Simulation summary

In experiments on unstrained CuCl (F-43m), the highest zone-centre phonon is 173 cm⁻¹ (single crystal, 80 K, Raman). At the PBE+D4 level, zinc-blende CuCl (F-43m) (uniaxial strain ∥ [001]: -2%) (remark: without LO-TO splitting) shows an ω_max(Γ) of 146 cm-1.
At the MACE-MPA-0 (machine-learned potential) level, tetragonal PbSi9 (I-4m2) (remark: without LO-TO splitting) shows an ω_max(Γ) of 413 cm-1.
As measured, CdS (F-43m) has a highest zone-centre phonon of 246 cm⁻¹ (film, 4.1 nm, 100 K, in situ resonant Raman). According to r²SCAN+D3(BJ)-ATM, wurtzite CdS (P63mc) (remark: without LO-TO splitting) has an ω_max(Γ) of 300 cm-1.
According to SevenNet-l3i5 (machine-learned potential), ScIn2AlO6 (R3) (remark: without LO-TO splitting) has an ω_max(Γ) of 620 cm-1.
According to PET-OMAD-S+D3(BJ) (machine-learned potential), a sheet of SnPtSe4 (+1.2% in-plane uniaxial strain perpendicular to the shortest lattice vector) (remark: without LO-TO splitting) has an ω_max(Γ) of 234 cm-1.
According to GFN1-xTB (tight binding), trigonal W4Se7Te (P3m1) (remark: without LO-TO splitting) has an ω_max(Γ) of 311 cm-1.
According to GGA-PBEsol, orthorhombic B4P2AsSb (Pmm2) (+2% [001] uniaxial strain, lateral dimensions fixed) (remark: without LO-TO splitting) has an ω_max(Γ) of 717 cm-1.
At the r²SCAN level, CsCl-type CdLa (remark: without LO-TO splitting) shows an ω_max(Γ) of 98 cm-1.
At the MACE-MPA-0 (machine-learned potential) level, tetragonal ScAsO4 (I4_1/a) (remark: without LO-TO splitting) shows an ω_max(Γ) of 755 cm-1.
According to r²SCAN, Cd2Hg2S3Se (P3m1) (remark: without LO-TO splitting) has an ω_max(Γ) of 287 cm-1.
At the GGA-PBEsol level, monoclinic CrPb2O5 (C2/m) (remark: without LO-TO splitting) shows an ω_max(Γ) of 891 cm-1.
According to MACE-MPA-0+D3(BJ) (machine-learned potential), trigonal Sb2AlP2As (P3m1) (remark: doubtful: it relaxed to a cell whose proportions differ from the given one's by over 8%; without LO-TO splitting) has an ω_max(Γ) of 422 cm-1.
According to GGA-PBE, a sheet of TiSeTe (keeping the MoSeTe lattice) (remark: without LO-TO splitting) has an ω_max(Γ) of 332 cm-1.
According to PBE+D3(BJ), WSTe (R3m) (at 2 GPa) (remark: without LO-TO splitting) has an ω_max(Γ) of 398 cm-1.
Experimentally, GaAs (P63mc) has a highest zone-centre phonon of 267 cm⁻¹ (nanostructure, Raman scattering at room temperature). At the GFN1-xTB (tight binding) level, WZ GaAs (ε_biax = +2% in the (10-10) plane) (remark: without LO-TO splitting) shows an ω_max(Γ) of 212 cm-1.
At the GGA-PBEsol level, δ-TiN (remark: without LO-TO splitting) shows an ω_max(Γ) of 535 cm-1.
According to PET-OMat-S+D3(BJ) (machine-learned potential), rhombohedral Li2TaSbO6 (R3) (remark: without LO-TO splitting) has an ω_max(Γ) of 848 cm-1.
According to GGA-PBEsol, Ga7P4As3 (R3) (remark: without LO-TO splitting) has an ω_max(Γ) of 370 cm-1.
According to r²SCAN, cubic NbGe (F-43m) (remark: without LO-TO splitting) has an ω_max(Γ) of 259 cm-1.
At the PBE+D3(BJ) level, hexagonal WMoS4 (P-6m2) (under an applied pressure of 1.5 GPa) (remark: without LO-TO splitting) shows an ω_max(Γ) of 471 cm-1.
According to PET-OMat-S (machine-learned potential), MgCdCo2O4 (P3m1) (remark: not the ground state; without LO-TO splitting) has an ω_max(Γ) of 573 cm-1.
Experiment gives InGaP2 (alloy, F-43m) a highest zone-centre phonon of 372 cm⁻¹ (infrared transmission). At the r²SCAN level, orthorhombic InGaP2 (Pmn2_1) (remark: without LO-TO splitting) shows an ω_max(Γ) of 369 cm-1.
At the GGA-PBEsol level, GeC (P3m1) (-1.5% biaxial strain in the (0001) plane) (remark: without LO-TO splitting) shows an ω_max(Γ) of 788 cm-1.
At the PBE+D3(BJ) level, trigonal TiSnSe4 (P3m1) (remark: without LO-TO splitting) shows an ω_max(Γ) of 271 cm-1.